Q: What does HSE06@PBE give for a sheet of As4P3Br3 (+1.2% uniaxial strain along a shortest lattice vector)?
A: The theoretical band-gap energy is 1.44 eV.

Experimentally, unstrained SnSe (Pnma) has a band gap of 0.9 eV (indirect).
Q: What does PBE0@PBE give for α-SnSe (Pnma) (-2.4% biaxial strain in the (100) plane) (remark: doubtful: the step to a band edge, which was taken from another method's bands, may not hold here)?
A: The theoretical band-gap energy is 1.11 eV.

Measurements on Al1 Ga1 O3 (alloy, R-3c) find a band gap of 6.45 eV (film, XPS energy-loss onset).
Q: What does mBJ give for Al1 Ga1 O3 (R-3, rhombohedral)?
A: The theoretical band-gap energy is 6.05 eV.

Task: estimate the PBEsol result for SnGeO4 (Pmn21) (-2.4% biaxial strain in the (001) plane).
Answer: theoretical band-gap energy 1.00 eV

Q: What does WC give for Co2 Hf1 (Fd-3m, cubic)?
A: The theoretical band-gap energy is 0.00 eV.

Q: What does LDA give for Cd1 Te2 Zn1 (P-4m2, tetragonal)?
A: The theoretical band-gap energy is 0.89 eV.

Experiment gives unstrained As2 Te3 (C2/m) a band gap of 1.0 eV (298 K).
Task: estimate the LDA result for As2 Te3 (C2/m, monoclinic) (+1.6% uniaxial strain along [100], other dimensions held).
Answer: theoretical band-gap energy 0.21 eV

Task: estimate the HSE06@PBE result for Lu2 Mg1 S4 (Fd-3m, cubic).
Answer: theoretical band-gap energy 2.94 eV

As measured, SrHfO3 (cubic perovskite, Pm-3m) has a band gap of 6.1 eV.
Q: What does PBE0@PBE give for SrHfO3 (P4/mbm)?
A: The theoretical band-gap energy is 6.24 eV.

Q: What does PBEsol give for rhombohedral LaFeO3?
A: The theoretical band-gap energy is 0.84 eV.

Task: estimate the PBE+D4 result for Cs2 I6 Li1 Sb1 (Fm-3m, cubic) (+0.75% biaxial strain in the (001) plane).
Answer: theoretical band-gap energy 1.65 eV

Task: estimate the PBEsol result for Ge1 Mn1 Sc2 Te5 (P3m1, trigonal) (remark: doubtful: the gap is so narrow that the bands may be crossed or inverted).
Answer: theoretical band-gap energy 0.13 eV

Experimentally, Si0.5Ge0.5 (alloy, amorphous) has an optical gap of 1.45 eV (film, hydrogenated a-Si,Ge:H, about 50 at.% Ge, glow discharge, Tauc plot).
Task: estimate the PBEsol result for SiGe (Imm2).
Answer: theoretical band-gap energy 0.45 eV

Q: What does GW (G0W0@PBEsol) give for F4 Mg1 Sr1 (R-3m, rhombohedral)?
A: The theoretical band-gap energy is 9.43 eV.

Task: estimate the LDA result for Ge3 N8 Zr3 (R3, rhombohedral).
Answer: theoretical band-gap energy 2.15 eV

In the lab, unstrained Mg1 S4 Y2 (phase not stated) shows a band gap of 2.38 eV (monoclinic).
Q: What does HSE06 give for Mg1 S4 Y2 (Fd-3m, cubic) (on the lattice of MgSc2S4)?
A: The theoretical band-gap energy is 2.53 eV.

As measured, HfO2 (phase not stated) has a band gap of 5.55 eV.
Q: What does PBE0@PBE give for anatase HfO2?
A: The theoretical band-gap energy is 6.99 eV.

Q: What does revTPSS give for Al1 In1 N4 Sc2 (P2/m, monoclinic) (-1.5% biaxial strain in the (001) plane)?
A: The theoretical band-gap energy is 1.29 eV.

Q: What does HSEsol give for Cu2 Ga1 O4 Y1 (P-3m1, trigonal) (on the lattice of ScCu2GaO4)?
A: The theoretical band-gap energy is 2.65 eV.

Q: What does PBE give for GaVO4 (Pmc21) (-3% biaxial strain in the (001) plane, other dimensions held)?
A: The theoretical band-gap energy is 1.37 eV.

Q: What does LDA give for La2AlInGeSi (Imm2) (-0.75% uniaxial strain along [100])?
A: The theoretical band-gap energy is 0.00 eV.

When CuI (F-43m) is measured, the band gap is 3.1 eV (approximate value).
Task: estimate the HSE06 result for gamma-CuI.
Answer: theoretical band-gap energy 2.83 eV

When Mo1 S2 Se2 W1 (alloy, P63/mmc) is measured, the optical gap is 1.74 eV (nanostructure, UV-Vis absorbance).
Q: What does HSE06@PBE give for Mo1 S2 Se2 W1 (P-6m2, hexagonal) (-3% biaxial strain in the (0001) plane)?
A: The theoretical band-gap energy is 1.27 eV.

Task: estimate the r²SCAN result for I2 N1 Na4 P1 (P3m1, trigonal).
Answer: theoretical band-gap energy 0.00 eV